At the PBE level, orthorhombic MgGeN2 shows a formation enthalpy of -0.6 eV/atom.
At the r2SCAN level, CsCu2I3 (space group Cmcm) (+2.25% biaxial strain in the (010) plane, other dimensions held) shows a directionally averaged hole effective mass (harmonic mean) of 1.763 m₀.
At the WC level, a 2D sheet of ordered MoS0.5Se1.5 shows a computed band-gap energy of 1.5 eV.
Experimentally, PtFe (P4/mmm) has a net moment of 1.7 μB/atom. According to PBEsol, L10 PtFe (space group P4/mmm, no. 123) has a magnetic moment per atom of 1.6 μB per atom.
At the PET-OMat-S (machine-learned potential) level, SrSc2NbO6 (space group R32, no. 155) (at 1.5 GPa) shows a V/N of 13 Å³ per atom.
At the rVV10 level, Ge2Sc2Te5 (space group P-3m1, no. 164) shows a lowest q = 0 optical phonon frequency ν_opt (minus sign if imaginary) of -29.25 cm-1.
According to rev-vdW-DF2, GeSiCSn (space group R3m, no. 160) has a V/N of 18 Å³ per atom.
According to HSE03, YIn2N3 (space group P-3m1) has a computed band-gap energy of 1.5 eV.
According to PBE, AuCuI2 (space group P3m1) has a formation enthalpy of -0.1 eV/atom.
According to PBEsol, ordered AlAs0.25Sb0.75 (space group I-42m, no. 121) ((001) in-plane biaxial strain of +2.4%) has a me* of 0.16 m₀.
At the EAM (force field) level, FeAl (space group Pm-3m) (remark: without LO-TO splitting) shows a top zone-centre optical mode of 268 cm-1.
At the PBE+D3(BJ) level, ordered In0.5Ga0.5S (space group P-6m2, no. 187) shows a lowest q = 0 optical phonon frequency ν_opt (minus sign if imaginary) of 22.14 cm-1.